DFT results

| Formula | Symmetry | System | Method | Remark | Result | expt. |
|---|---|---|---|---|---|---|
| Ge4S2SeTe | Pmmm | - | DFT-PBE | - | average volume per atom 22.7 Å^3/atom | - |
| Zn3CdO4 | Amm2 | - | GW (G0W0 from PBE) | - | calculated direct band gap 1.146 eV | Zn3CdO4 (alloy, P63mc): band gap = 2.46 eV (film, near-band-edge luminescence) |
| ZrSnPb2O6 | P4/mmm | - | SevenNet-0 (machine-learned potential) | without LO-TO splitting | top zone-centre optical mode 717 cm^-1 | - |
| Zn5C2Te | P-62m | under biaxial strain of -2% in the (0001) plane | BLYP+D3 | - | calculated direct band gap 0.742 eV | - |
| GaAlN2 | P3m1 | - | DFT-r2SCAN | - | average electron effective mass 0.24 m₀ | - |
| GaAl5N6 | P31m | - | DFT-PBE | - | elastic modulus C13 93.47 GPa; elastic modulus C33 359.9 GPa; elastic modulus C44 106.0 GPa; VRH Poisson's ratio 0.244; estimated Vickers hardness (empirical correlation) 17.72 GPa; longitudinal sound speed in the polycrystalline material 9.688 km/s | - |
| In3YSi2 | P6/mmm | - | DFT-PBEsol | - | calculated energy gap 0.00 eV | - |
| BiSbSeTe2 | - | sheet | HSEsol | doubtful | ionisation energy 5.70 eV | - |
| GeSi4C4Sn | Imm2 | - | DFT-PBEsol | - | lattice constant a 3.272 Å; cell parameter along the b axis 3.273 Å; c-axis length 24.34 Å; calculated density 4.482 g/cc; average nearest-neighbor distance 1.980 Å; distance from tin to the closest atom in its first coordination shell 2.135 Å | - |
| InS | C2/m | under biaxial strain of +0.5% in the (001) plane | PBE+D3(BJ) | - | lowest ω_opt(Γ) (< 0 if imaginary) 51.27 cm^-1 | - |
| Mg3ZnO4 | Pm-3m | - | DFT-PBEsol | - | calculated energy gap 2.19 eV | - |
| SnPbSr | P6_3/mmc | - | DFT-PBEsol | - | calculated density 6.839 g/cc; average nearest-neighbor distance 3.119 Å; lattice constant a 4.704 Å; c-axis length 20.95 Å; mean bond length between the Pb site and its 7 nearest neighbours 3.313 Å | - |